Calculated properties

With r2SCAN+U, we obtain for cubic AgIO6Pb2 [Pa-3] a net magnetic moment μ of 0.00 μB per atom. Calculations on orthorhombic ordered Ta3Ga0.5Al1.5 [Amm2] with r2SCAN yield a net magnetic moment μ of 0.00 μB per atom. Calculations on monoclinic Bi2Cs4SnTe2Zn [C2] with HSE06 yield a net magnetic moment μ of 0.00 μB per atom. With r2SCAN+rVV10, we obtain for rhombohedral PbS2Tl2 [R-3m] a net magnetic moment μ of 0.00 μB per atom. With r2SCAN, we obtain for cubic TaTi2W [F-43m] a net magnetic moment μ of 0.51 μB per atom. With r2SCAN, we obtain for K4PbGe3 [P-4b2] a net magnetic moment μ of 0.00 μB per atom. Calculations on cubic SSeTi [F-43m] with r2SCAN+rVV10 yield a net magnetic moment μ of 0.00 μB per atom. With rev-vdW-DF2, we obtain for rhombohedral Ge3Te4 [R-3m] a net magnetic moment μ of 0.00 μB per atom. With r2SCAN, we obtain for orthorhombic KO6Sb2Ta [Pmm2] a net magnetic moment μ of 0.00 μB per atom. In experiments on BaFeO3 (Pm-3m), the saturation moment per atom is 0.7 μB (cubic perovskite, powder, in a saturating field, magnetisation). Calculations on cubic BaFeO3 with r2SCAN+U yield a net magnetic moment μ of 0.80 μB per atom. Calculations on monoclinic PdS2U [P21/c] with r2SCAN (remark: the magnetic order is undecided) yield a net magnetic moment μ of 0.00 μB per atom. With r2SCAN+rVV10, we obtain for SnBiSb2 [R3m] a net magnetic moment μ of 0.00 μB per atom. With r2SCAN, we obtain for NbGaSi [Cmcm] a net magnetic moment μ of 0.00 μB per atom. With r2SCAN, we obtain for Rb2Sn2O3 [R-3m] a net magnetic moment μ of 0.00 μB per atom. With r2SCAN, we obtain for cubic AlCo8Mn4Si3 [Pm-3m] a net magnetic moment μ of 1.19 μB per atom. Calculations on IrPTe [P213] with r2SCAN yield a net magnetic moment μ of 0.00 μB per atom. Calculations on hexagonal CuNb3S6Sn [P63] with r2SCAN yield a net magnetic moment μ of 0.00 μB per atom. Calculations on tetragonal Be6GeO8 [P-42m] with r2SCAN yield a net magnetic moment μ of 0.00 μB per atom. Calculations on tetragonal BCo5Si2 [I4/mcm] with r2SCAN yield a net magnetic moment μ of 0.65 μB per atom. Calculations on TaMo3 [Immm] with r2SCAN yield a net magnetic moment μ of 0.00 μB per atom. With r2SCAN, we obtain for cubic CuIn4Pd3 [Im-3m] a net magnetic moment μ of 0.00 μB per atom. With r2SCAN+U, we obtain for FeAlF6 [R-3] a net magnetic moment μ of 0.00 μB per atom. With r2SCAN+rVV10, we obtain for orthorhombic CsSe3YZn [Cmcm] a net magnetic moment μ of 0.00 μB per atom. With r2SCAN, we obtain for Ag4Au2Bi [Cmcm] a net magnetic moment μ of 0.00 μB per atom. With HSE06, we obtain for orthorhombic GdO6ScW [Pna21] (remark: the magnetic order is undecided) a net magnetic moment μ of 0.00 μB per atom. Calculations on orthorhombic ordered ZnAs0.5P0.5 [Pca21] with HSE06 yield a net magnetic moment μ of 0.00 μB per atom. Calculations on cubic Au3Dy3Sb4 [I-43d] with r2SCAN (remark: 4f moments left out) yield a net magnetic moment μ of 0.00 μB per atom. Calculations on double perovskite barium manganese tungstate with r2SCAN+U yield a net magnetic moment μ of 0.00 μB per atom. Calculations on rhombohedral AsO3Sc [R-3] with r2SCAN yield a net magnetic moment μ of 0.00 μB per atom. Calculations on orthorhombic Ac2O3 (actinium oxide) [Pnma] with r2SCAN yield a net magnetic moment μ of 0.00 μB per atom. Calculations on Hf2AlN MAX phase [P63/mmc] with r2SCAN yield a net magnetic moment μ of 0.00 μB per atom. Calculations on monoclinic LiMgMoN4Y [Pc] with r2SCAN yield a net magnetic moment μ of 0.00 μB per atom.